Computed values

Lu7CsSe11 (space group No. 64) by HSEsol → energy of formation -2.05 eV/atom
Ni3S4 (space group No. 227) by HSE06+D3 (remark: D3 may have made this false) → energy of formation -0.54 eV/atom; vs lab value: formation enthalpy -301.2 kJ/mol (298 K)
α-ZrSi (space group Pnma) by SCAN → energy of formation -0.97 eV/atom; vs lab value: formation enthalpy -37 kcal/mol (FeB type, 298 K)
monoclinic SnCu2S3 by r2SCANh → energy of formation -0.45 eV/atom; vs lab value: formation enthalpy -264 kJ/mol (from its formation enthalpy from sulphides)
In2Na2GeSe6 (space group No. 9) by r2SCAN0 → energy of formation -0.92 eV/atom
Ca12Al14O33 (space group I-4) by HSEsol → energy of formation -3.21 eV/atom; vs lab value: Ca12Al14O33 (I-43d): formation enthalpy -19374 kJ/mol (298 K)
CrB-type PtZr by DFT-HSE06 → energy of formation -1.27 eV/atom; vs lab value: formation enthalpy -190 kJ/mol
CsSCN (space group No. 62) by revPBE (remark: it relaxed far from the starting structure) → energy of formation -0.45 eV/atom; vs lab value: formation enthalpy -50 kcal/mol, or -0.542 eV/atom (298 K, thiocyanate)
C15 GdFe2 (space group Fd-3m) by revPBE+D3 → energy of formation -0.13 eV/atom; vs lab value: formation enthalpy -34.79 kJ/mol (298 K, solution calorimetry in molten Al)
Heusler Ni2HfAl (space group Fm-3m) by BEEF-vdW, with its ensemble's spread → energy of formation -0.63 eV/atom; vs lab value: formation enthalpy -232.8 kJ/mol (high-temperature direct synthesis calorimetry)
Ag2NbS8P2 (space group No. 62) by r2SCANh → energy of formation -0.52 eV/atom
NbS2Cl2 (space group No. 12) by RPBE (remark: it relaxed far from the starting structure) → energy of formation -0.98 eV/atom